Computed values

CaIn2Te4 in I422, tetragonal, under biaxial strain of -4.5% in the (001) plane by HSE06 => lattice constant a 7.863 Å, lattice constant c 7.203 Å, density 5.818 g/cm³, mean distance to the nearest neighbour 2.881 Å, shortest distance from In to its first shell of neighbours 2.800 Å, longest distance from In to its first shell of neighbours 2.800 Å
Pb2Sn6Se7S in Cm, -2% biaxial strain in the (010) plane by r2SCAN+rVV10 => lattice constant a 12.43 Å, lattice constant b 8.583 Å, lattice constant c 8.452 Å, density 6.768 g/cm³, mean distance to the nearest neighbour 2.715 Å, shortest distance from Se to its first shell of neighbours 2.665 Å
SiSe2 in Pa-3 by r2SCAN+D3(BJ) (remark: doubtful) => lattice constant a 6.121 Å
C6H12AgN2O8 in P-1, triclinic, under biaxial strain of -1.2% in the (001) plane by r2SCAN+D3(BJ) => lattice constant a 4.607 Å, lattice constant b 6.349 Å, lattice constant c 9.229 Å, density 2.224 g/cm³, mean distance to the nearest neighbour 1.157 Å, shortest distance from N to its first shell of neighbours 1.286 Å
Ba2ScTaO6 in P4/mmm, tetragonal, uniaxially strained by -0.5% along [001] by PBEsol => lattice constant a 4.089 Å, lattice constant c 8.237 Å, density 7.194 g/cm³, mean distance to the nearest neighbour 2.161 Å, shortest distance from O to its first shell of neighbours 1.944 Å, longest distance from O to its first shell of neighbours 2.174 Å
C52H32N6 in P-1, triclinic, external pressure of 1 GPa by HSE06+D3 => lattice constant a 8.152 Å, lattice constant b 8.482 Å, lattice constant c 14.31 Å, density 1.424 g/cm³, mean distance to the nearest neighbour 1.161 Å, shortest distance from C to its first shell of neighbours 1.077 Å [measured: C52H32N6 (P-1): a = 8.654, b = 8.868, c = 14.316 Å (single crystal, 295 K, single-crystal X-ray diffraction, on the paper's own axes)]
Ti2ZnGa3 in Cmmm, orthorhombic, uniaxially strained by -1.5% along [100] by r2SCAN => lattice constant a 3.736 Å, lattice constant b 12.13 Å, lattice constant c 3.990 Å, density 6.800 g/cm³, mean distance to the nearest neighbour 2.675 Å, shortest distance from Ti to its first shell of neighbours 2.678 Å
V3Nb3Ge2Si in P-62m by PBEsol => lattice constant a 6.744 Å, lattice constant c 3.406 Å, density 7.488 g/cm³, mean distance to the nearest neighbour 2.528 Å, shortest distance from V to its first shell of neighbours 2.403 Å, longest distance from V to its first shell of neighbours 2.938 Å
C10H15N3O8 in P1, triclinic, external pressure of 4 GPa by HSE06+D3 => lattice constant a 4.878 Å, lattice constant b 7.641 Å, lattice constant c 7.825 Å, density 1.899 g/cm³, mean distance to the nearest neighbour 1.102 Å, shortest distance from N to its first shell of neighbours 1.024 Å
Pd8AuGe2 in C2/m, +3% biaxial strain in the (001) plane by r2SCAN => lattice constant a 14.59 Å, lattice constant b 4.119 Å, lattice constant c 6.284 Å, density 11.44 g/cm³, mean distance to the nearest neighbour 2.478 Å, shortest distance from Ge to its first shell of neighbours 2.400 Å
Ba2PtO2F2 in I4/mmm by r2SCAN => lattice constant a 4.147 Å, lattice constant c 14.15 Å, density 7.365 g/cm³, mean distance to the nearest neighbour 2.390 Å
ZrNi2Al5 in I4/mmm, tetragonal by r2SCAN => lattice constant a 3.996 Å, lattice constant c 14.47 Å, density 4.939 g/cm³, mean distance to the nearest neighbour 2.502 Å [measured: a = 4.023 Å (tetragonal)]
MoNi7 in P-6m2, hexagonal by r2SCAN => lattice constant a 5.001 Å, lattice constant c 4.065 Å, density 9.558 g/cm³, mean distance to the nearest neighbour 2.478 Å, shortest distance from Mo to its first shell of neighbours 2.500 Å, longest distance from Mo to its first shell of neighbours 2.507 Å
MnFe3 in R-3m, rhombohedral by PBEsol => lattice constant a 7.885 Å, lattice constant c 2.389 Å, density 8.614 g/cm³, mean distance to the nearest neighbour 2.389 Å, shortest distance from Fe to its first shell of neighbours 2.389 Å, longest distance from Fe to its first shell of neighbours 2.412 Å
Y4Fe3Bi8 in P-4m2, tetragonal by PBE => lattice constant a 4.541 Å, lattice constant c 19.08 Å
MoSeTe in Cm, monoclinic, under biaxial strain of -1% in the (100) plane by r2SCAN+rVV10 => lattice constant a 28.22 Å, lattice constant b 3.390 Å, lattice constant c 5.866 Å, density 7.300 g/cm³, mean distance to the nearest neighbour 2.591 Å, shortest distance from Te to its first shell of neighbours 2.700 Å
YCu2AlGa in I4mm, tetragonal by PBEsol => lattice constant a 4.137 Å, lattice constant c 9.820 Å, density 6.181 g/cm³, mean distance to the nearest neighbour 2.552 Å, shortest distance from Y to its first shell of neighbours 3.166 Å, longest distance from Y to its first shell of neighbours 3.225 Å
CsOsF6 in R-3m, +0.5% uniaxial strain along [1-100] by HSE06 => lattice constant a 8.149 Å, lattice constant c 8.213 Å, density 4.626 g/cm³, mean distance to the nearest neighbour 2.052 Å, shortest distance from Os to its first shell of neighbours 1.892 Å, longest distance from Os to its first shell of neighbours 1.893 Å
Li3PrBi2 in P-3m1 by PBEsol => lattice constant a 4.641 Å, lattice constant c 7.388 Å, density 6.985 g/cm³, mean distance to the nearest neighbour 2.882 Å [measured: a = 4.667, c = 7.435 Å (200 K, diffraction)]
C9H8INO2S in P-1, triclinic, external pressure of 6 GPa by r2SCAN+D3(BJ) => lattice constant a 3.951 Å, lattice constant b 8.585 Å, lattice constant c 12.65 Å, density 2.563 g/cm³, mean distance to the nearest neighbour 1.239 Å, shortest distance from H to its first shell of neighbours 1.081 Å [measured: C9H8INO2S (P-1): a = 4.313, b = 9.435, c = 13.821 Å (298 K, on the paper's own axes)]
MgMnRu4Ga2 in P4/mmm, P4/mmm order with 100% unlike pairs by PBEsol => lattice constant a 4.214 Å, lattice constant c 6.043 Å, density 9.643 g/cm³, mean distance to the nearest neighbour 2.574 Å
HgS in R3m, rhombohedral by PBEsol => lattice constant a 4.165 Å, lattice constant c 61.19 Å, density 7.565 g/cm³, mean distance to the nearest neighbour 2.549 Å [measured: HgS (cinnabar, P3121): density 8.09 g/cm³]
ordered Sr2.5Ca0.5Mg2 in P4/mmm, tetragonal by r2SCAN => lattice constant a 4.183 Å, lattice constant c 22.53 Å, density 2.423 g/cm³, mean distance to the nearest neighbour 3.669 Å
BaZrTi2O7 in C2 by HSE06 => lattice constant a 7.516 Å, lattice constant b 9.119 Å, lattice constant c 4.984 Å, density 4.308 g/cm³, mean distance to the nearest neighbour 1.897 Å, β of the conventional cell 100.1 °